Computed values

When Tl (P63/mmc) is measured, the bulk modulus is 35.9 GPa (hcp). According to optB86b-vdW, hexagonal thallium (P6_3/mmc, #194) has a bulk elastic modulus of 33 GPa. According to B3LYP, hexagonal chromium gallium carbide (P6_3/mmc, #194) (remark: in its own antiferromagnetic order) has a net spin moment of 0.0 Bohr magnetons per atom. When AgInTe2 (I-42d) is measured, the formation enthalpy is -123 kJ/mol. At the optB88-vdW level, tetragonal silver indium telluride (I-42d, #122) shows a formation energy per atom of -0.2 eV atom⁻¹. In experiments on NbO2 (I41/a), the band gap is 0.88 eV. At the r2SCAN with independent particles and HSE06's gap, where absorption reaches 1 per μm level, α-niobium dioxide (on the r2SCAN structure) (remark: by direct transitions alone, 0.21 eV above the indirect gap) shows a calculated E_g,opt of 1.71 eV. In experiments on FeCO3 (R-3c), the bulk modulus is 123.7 GPa (siderite, isotropic polycrystal average). At the r2SCAN, Reuss's bound, as under hydrostatic pressure level, siderite (iron carbonate) (R-3c, #167) shows a bulk elastic modulus of 120 GPa. When InN (P63mc) is measured, the volume is 15.39 Å³/atom (diffraction). According to HSE, indium nitride has an atomic volume of 15 Å³/atom. At the GGA-PBEsol level, monoclinic TaNi3 (P2_1/m, #11) shows a spin moment per Ni atom of 0.00 μ_B. Measurements on PtPb (P63/mmc) find a volume of 21.49 Å³/atom (diffraction). According to PBE+D3, PtPb (P63/mmc) has an atomic volume of 22 Å³/atom.